crystal  case  method  frequency of the lowest Γ-point optical mode (negative values denote imaginary frequencies) [1/cm]  direction-averaged optical dielectric constant  mean long-wavelength refractive index  refractive index difference ne − no  measured
cristobalite-type boron orthophosphate  lattice fixed to that of BAsO4  PBEsol  193.8  2.537  1.593  0.009  unstrained BPO4 (I-4): size of the birefringence = 0.0056 (at 589 nm); unstrained BPO4 (high-cristobalite type, I-4): refractive index = 1.597 (at 589 nm, mean index); unstrained BPO4 (tetragonal I-4): electronic permittivity = 2.7 (single crystal, in the basal plane, 300 K, FTIR reflectivity)